DFT results

1. NaLiAg2Te2 (Pmn21): r²SCAN+rVV10 theoretical density 5.89 g/cc, signed distance to the hull of all other phases (positive above) 37 meV per atom, cohesive energy 2.95 eV per atom
2. Be₆CH₄Cl₁₂ (No. 217): a learned potential, harmonic, on a structure that the potential relaxed and DFT didn't lowest zone-center optical phonon frequency (MLIP, imaginary shown as negative) -30 1/cm, highest Γ-point phonon frequency without LO-TO splitting (machine-learning potential) 3144 1/cm, minimum phonon frequency over cell-doubling q-points with a machine-learned interatomic potential (negative values denote imaginary frequencies) -32 1/cm, maximum phonon frequency (machine-learning potential) 3145 1/cm
3. Nb₅N₇ (No. 71), wavelength: 633, thickness: 200: PBEsol lowest plasma energy ħω_p over all polarisations 1.58 eV, reflectance at 633 nm 33 %, localized surface plasmon resonance quality factor −ε1/ε2 at 633 nm 0.00, L* colour parameter 69, a* (+ red, − green) -3, b* color value (+ yellow, − blue) -5
4. orthorhombic BaCu₂Se₂: r2SCAN theoretical density 6.47 g/cc, signed distance to the hull of all other phases (positive above) 1 meV per atom, cohesive energy 4.03 eV per atom
5. RbLiSnO₂ (No. 12): HSE06 theoretical minimum vertical gap between the valence and conduction bands 3.11 eV
6. CdSbSe₂I (No. 12): r2SCAN E_f -0.51 eV per atom
7. Li4BaAl (R-3m), element: Ba: PBEsol, harmonic lowest non-acoustic phonon frequency at Γ using the PBEsol functional (negative values denote imaginary modes) 29 1/cm, PBEsol maximum zone-center phonon frequency without the nonanalytic term 398 1/cm, PBEsol-calculated frequency of the lowest-lying cell-doubling phonon (negative for an unstable mode) 17 1/cm, largest imaginary phonon frequency from PBEsol (shown as negative, 0 if none) 0 1/cm, PBEsol highest phonon frequency ω_max 407 1/cm, mean vibrational frequency calculated with the PBEsol functional 220 1/cm
8. Y2CCl3 (C2/m): r²SCAN+D4 theoretical density 3.39 g/cc, signed distance to the hull of all other phases (positive above) 43 meV per atom
9. ordered Cs₀.₅K₂Li₀.₅Sb (No. 194): r²SCAN+rVV10 V/N 41.2 Å^3/atom
10. BaGaSiH (P3m1): r2SCAN net magnetic moment μ 0.00 μB per atom
11. CsAu3Se2 (P-3m1): HSE06 theoretical minimum vertical gap between the valence and conduction bands 2.65 eV, theoretical SOC-corrected band gap 2.29 eV
12. BaAu (No. 221): r2SCAN theoretical density 8.75 g/cc, signed distance to the hull of all other phases (positive above) 27 meV per atom, cohesive energy 3.49 eV per atom, total DOS at the Fermi energy 0.81 per eV per atom
13. In2Si2O7 (C2/m): r2SCAN theoretical density 5.01 g/cc, signed distance to the hull of all other phases (positive above) -21 meV per atom, cohesive energy 5.60 eV per atom; vs lab value: density 5112 kg/m³
14. HfTiOs2 (P4/mmm): r2SCAN net magnetic moment μ 0.00 μB per atom
15. DyRhBi (F-43m): PBEsol V/N 23.6 Å^3/atom
16. LiYRhSb (No. 216): r2SCAN theoretical density 7.34 g/cc, cohesive energy 4.34 eV per atom
17. Y₂AlH₂ (No. 139): phonons alone in r²SCAN, at 300 K r2SCAN electron mean free path at room temperature 11.5 nm
18. Li2CaSi (Fm-3m): PBEsol E_f -0.35 eV per atom
19. CeThOsIr (No. 38): r2SCAN V/N 22.4 Å^3/atom
20. Sr₆PtAs (No. 148): r2SCAN largest atom-resolved magnetic moment 0.06 μB, saturation magnetisation μ_0M_s 0.04 T, absolute DOS spin polarization at EF 22 %, lowest energy among non-FM spin configurations, referenced to FM 7 meV per magnetic atom
21. Zr₃B₄C (No. 166): r²SCAN, Reuss's bound at 300 K r2SCAN Reuss-averaged bulk modulus at room temperature 228.1 GPa
22. rhombohedral perovskite LAO: DD-r²SCANH with spin-orbit coupling theoretical energy band gap 6.24 eV; vs lab value: band gap 5.6 eV (single crystal, optical measurement)
23. BiRhTe (No. 198): rev-vdW-DF2 E_f -0.35 eV per atom
24. NaI3Br3 (Cm): HSE06 theoretical energy band gap 1.65 eV
25. Bi2SnSe4 (C2/m): r²SCAN+rVV10 theoretical energy band gap 0.56 eV
26. Li₅MgSiP (No. 187): r2SCAN net magnetic moment μ 0.00 μB per atom
27. BaSn₂S₂ (No. 164): r²SCAN+rVV10 E_f -1.13 eV per atom
28. Ba₆ZnSn₃Nb₂O₁₈ (No. 139): r2SCAN theoretical energy band gap 2.47 eV
29. Sr8Bi4Ta3SbO24 (P-1): HSE06 V/N 14.7 Å^3/atom
30. neptunium trisulfide (No. 11): r2SCAN theoretical density 5.59 g/cc, signed distance to the hull of all other phases (positive above) -55 meV per atom, cohesive energy 4.76 eV per atom
31. La₃CuIn₅ (No. 189): PBEsol E_f -0.50 eV per atom
32. RaCaPb₂F₈ (No. 119): r2SCAN total (electronic + ionic) dielectric constant 23.4